rev-vdW-DF2 gives WTiSSe3 (C2/m) a volume of 20.6 Å³/atom.
EAM (force field) predicts that CoPtCu5 (R3m) has a volume of 12.0 Å³/atom.
MACE-MPA-0 (machine-learned potential) predicts that ZnH2 (P42/mnm) has a volume of 8.9 Å³/atom.
PET-OMat-S (machine-learned potential) predicts that CaCu5-type YCo5 (+1.5% uniaxial strain parallel to [11-20]) has a volume of 13.8 Å³/atom. Experiment gives unstrained YCo5 (P6/mmm) a volume of 13.88 Å³/atom (diffraction).
N12 predicts that CoSnBr6 (R-3) has a volume of 27.4 Å³/atom.
r2SCAN predicts that Ca3Ni8In (R3m) (at p = 5 GPa) has a volume of 14.0 Å³/atom.
MACE-MPA-0 (machine-learned potential) predicts that Mg2NiGaO6 (R3) (biaxially strained by -1% in the (0001) plane) has a volume of 9.9 Å³/atom.
Stillinger-Weber (force field) predicts that ordered HgSe0.5Te0.5 (I212121) has a volume of 30.8 Å³/atom.
rev-vdW-DF2 predicts that Ta2MoTe3S3 (Cm) has a volume of 22.6 Å³/atom.
rVV10 gives Si4H8N2S2 (C2/c) a volume of 13.8 Å³/atom.
rev-vdW-DF2 predicts that Ti2VS4Te2 (P3m1) has a volume of 21.3 Å³/atom.
rVV10 predicts that SnH3BCl5NSi (P21/m) has a volume of 20.8 Å³/atom.
MACE-MPA-0+D3(BJ) (machine-learned potential) gives C4H6O2 (Fdd2) (remark: doubtful: it relaxed to a cell whose proportions differ from the given one's by over 8%) a volume of 9.8 Å³/atom.
r2SCAN gives AgSbS2 (Pnma) a volume of 23.8 Å³/atom. Experiment gives AgSbS2 (C2/c) a volume of 23.17 Å³/atom (diffraction).
LDA gives SnTe2 (Pa-3) (initial structure: pyrite) a volume of 34.1 Å³/atom.
SG4 gives AuVS2 (R-3m) (at p = 15 GPa) a volume of 14.4 Å³/atom. As measured, AuVS2 (P63/mmc) at ambient pressure has a volume of 16.49 Å³/atom (diffraction).
PET-OMAD-S (machine-learned potential) gives Pd2AlPb3 (Fmm2) a volume of 21.3 Å³/atom.
LDA+U gives Sr3MgO (Pm-3m) a volume of 27.6 Å³/atom.
SevenNet-0 (machine-learned potential) gives Pb2Ca2Sb2Se (I4/mmm) (remark: doubtful: it relaxed to a cell whose proportions differ from the given one's by over 8%) a volume of 34.9 Å³/atom.
PBEsol predicts that PtPdNi2SiGe3 (Pm) (-0.8% uniaxial strain along [001]) has a volume of 14.2 Å³/atom.
PBEsol gives Ba2CoAgN (P4/mmm) a volume of 22.8 Å³/atom.
MACE-MPA-0 (machine-learned potential) gives Fe2Te3 (R-3) a volume of 21.8 Å³/atom.
CHGNet 0.3.0 (machine-learned potential) predicts that calcium ferrite-type CaAl2O4 (Pnma) (at p = 12 GPa) has a volume of 9.1 Å³/atom. When CaAl2O4 (P21/c) at ambient pressure is measured, the volume is 12.76 Å³/atom (diffraction).
r2SCAN gives TaCoNiAl (F-43m) (remark: doubtful: a missing or small moment may come from starting with too little spin, or none) a volume of 12.9 Å³/atom.